{"formula": "Au₂AgIn₂Sn", "sg": "R3m, rhombohedral", "case": "-3.6% biaxial (0001) strain at constant perpendicular cell length", "xc": "DFT (PBEsol)", "calculated band gap [eV]": 0.00}
{"formula": "Lu₃NiAl₃Ge₂", "sg": "P-62m, hexagonal", "xc": "r2SCAN-L", "density of states within about 0.2 eV of the Fermi level [states/eV per atom]": 0.447}
{"formula": "Hf2Mo", "sg": "C2/m", "xc": "DFT (PBEsol)", "formation energy [eV per atom]": -0.05}
{"formula": "CuGeOS", "sg": "P4/nmm, tetragonal", "xc": "rev-vdW-DF2", "formation energy [eV per atom]": -0.59}
{"formula": "Sr₃C", "sg": "Cmme, orthorhombic", "xc": "r2SCAN+SOC", "remark": "doubtful: it includes the strain energy of another functional's geometry", "formation energy [eV per atom]": 0.50}
{"formula": "C₄O₂Se₄", "sg": "P2₁/c, monoclinic", "xc": "rVV10", "remark": "without LO-TO splitting", "highest zone-center phonon frequency [cm⁻¹]": 1641}
{"formula": "Mg₂Sc₆O", "sg": "Fm-3m, cubic", "case": "-4.5% biaxial (110) strain at constant perpendicular cell length", "xc": "HSE12s", "density of states within about 0.2 eV of the Fermi level [states/eV per atom]": 0.718, "energy relative to the unstrained cell [meV/atom]": 49.34, "mean in-plane stress, positive in tension [GPa]": -9.249}
{"formula": "Mg2Hf2Zr", "sg": "I4/mmm", "xc": "PET-OMat-S (machine-learned potential)", "volume [Å³ per atom]": 22.5}
{"formula": "NiCu₃Al", "sg": "I4mm, tetragonal", "case": "at a pressure of 7.5 GPa", "xc": "SG4", "volume [Å³ per atom]": 11.2}
{"formula": "FeNiAg₂", "sg": "P4mm, tetragonal", "xc": "optPBE-vdW", "net magnetic moment [μB per atom]": 0.86}
{"formula": "(pentafluorophenyl)silver(I)", "sg": "Cmcm, orthorhombic", "xc": "GW (G0W0 from r2SCAN)", "calculated band gap [eV]": 4.99}
{"formula": "Sn2GeTe3", "sg": "C2/c", "xc": "vdW-DF-cx", "calculated band gap [eV]": 0.00}
{"formula": "Hf₅Al₂N₃", "sg": "R-3m, rhombohedral", "case": "[11-20] axis strained uniaxially by -0.5%", "xc": "r2SCAN meta-GGA", "calculated band gap [eV]": 0.00}
{"formula": "Si₂H₈N₂", "sg": "P2₁/c, monoclinic", "case": "at a pressure of 2 GPa", "xc": "HSE06+D3", "volume [Å³ per atom]": 9.2}
{"formula": "Ga₂InB₂As₅", "sg": "Imm2, orthorhombic", "xc": "MACE-MPA-0 (machine-learned potential)", "bulk modulus [GPa]": 61}
{"formula": "cubic LaCuO₃", "xc": "MS-PBEl", "volume [Å³ per atom]": 11.5, "experiment": "LaCuO3 (P4/mmm): volume 11.59 Å³/atom (diffraction)"}
{"formula": "Li2TiF6", "sg": "P42/mnm", "case": "at 6 GPa", "xc": "evGW@r2SCAN", "remark": "doubtful: differences from other cells or methods may come from unequal k-meshes, smearings or other settings", "calculated band gap [eV]": 11.16}
{"formula": "Ca₂PtRhSi₂", "sg": "P2₁/m, monoclinic", "case": "-1.5% biaxial strain parallel to (001)", "xc": "r2SCAN meta-GGA", "longest distance from Pt to its first shell of neighbours [Å]": 3.159, "strain normal to the (001) plane [%]": 1.088}
{"formula": "Cs₂NiRhS₄", "sg": "P2/c, monoclinic", "case": "[010] axis strained uniaxially by -1%", "xc": "r2SCAN+rVV10", "density of states within about 0.4 eV of the Fermi level [states/eV per atom]": 0.286, "spin polarisation near the Fermi level [%]": 92.32, "largest spin moment on one atom [μB]": 0.956}
{"formula": "HfPdSb", "sg": "P-62m, hexagonal", "case": "+1% biaxial strain parallel to (0001)", "xc": "HSE06 hybrid DFT", "density of states within about 0.2 eV of the Fermi level [states/eV per atom]": 0.636}
{"formula": "BaScGeF", "sg": "P4/nmm, tetragonal", "case": "lattice fixed to that of BaScSiF", "xc": "SevenNet-0 (machine-learned potential)", "bulk modulus [GPa]": 59}
{"formula": "BaMgAg₂V₂O₈", "sg": "P-3, trigonal", "xc": "TM", "mean electron effective mass [electron masses]": 0.73}
{"formula": "Re₃PtS₄Te₄", "sg": "R3m, rhombohedral", "xc": "BEEF-vdW", "density of states within about 0.4 eV of the Fermi level [states/eV per atom]": 0.422}
{"formula": "Ag2MgI4", "sg": "Cmmm", "xc": "DFT (PBEsol)", "elastic Debye temperature [K]": 129.8}